NaInO2 (R-3m): theory against experiment

### Lattice constant c
| source | value | notes |
|---|---|---|
| lab | 16.39 Å | α-NaFeO2 type, single crystal, X-ray diffraction |
| lab | 16.35 Å | CsCl2I type |
| HSE06+D3 | 16.05 Å | calculated |
| LDA | 16.03 Å | calculated |
| optB86b-vdW | 16.38 Å | calculated |
| r2SCAN+D4 | 16.24 Å | calculated |
| GGA-PBEsol | 16.39 Å | calculated |
| r²SCAN | 16.32 Å | calculated |
| vdW-DF2 | 16.62 Å | calculated |
| vdW-DF-cx | 16.45 Å | calculated |
| HSE | 16.41 Å | calculated |
| rVV10 | 16.44 Å | calculated |
| PBE0 | 16.38 Å | calculated |
| RPBE | 16.9 Å | calculated |
| GGA-PBE | 16.61 Å | calculated |
| LAK | 16.26 Å | calculated |

### Band gap
| source | value | notes |
|---|---|---|
| lab | 3.9 eV | rhombohedral delafossite, powder, diffuse reflectance spectroscopy |
| HSE | 3.59 eV | calculated |
| GW (G0W0 from r2SCAN) | 4.23 eV | calculated |
| GW (G0W0 from HSE06) | 4.68 eV | calculated |
| PBE0 | 4.31 eV | calculated |
| GW (G0W0 from PBE) | 3.25 eV | calculated |
| mBJ | 4.27 eV | calculated |
| r2SCAN+rVV10 | 2.70 eV | calculated |
| DD-r2SCANH with spin-orbit coupling | 4.94 eV | calculated |
| GGA-PBEsol | 1.99 eV | calculated |
| r²SCAN | 2.69 eV | calculated |
| HSEsol | 3.44 eV | calculated |
| LDA | 2.11 eV | calculated |
| HLE17, on the r2SCAN structure | 3.03 eV | calculated |
| GGA-PBE | 1.92 eV | calculated |

### Lattice constant a
| source | value | notes |
|---|---|---|
| lab | 3.235 Å | CsCl2I type |
| HSE | 3.238 Å | calculated |
| GGA-PBEsol | 3.245 Å | calculated |
| AM05 | 3.246 Å | calculated |
| LDA | 3.207 Å | calculated |
| PBE0 | 3.237 Å | calculated |
| r²SCAN | 3.241 Å | calculated |
| revPBE | 3.308 Å | calculated |
| GGA-PBE | 3.283 Å | calculated |
| PBE+D3 | 3.256 Å | calculated |
| vdW-DF3-opt2 | 3.255 Å | calculated |
| optB88-vdW | 3.268 Å | calculated |
| SCAN | 3.233 Å | calculated |
| BLYP | 3.32 Å | calculated |
| r2SCAN+D4 | 3.234 Å | calculated |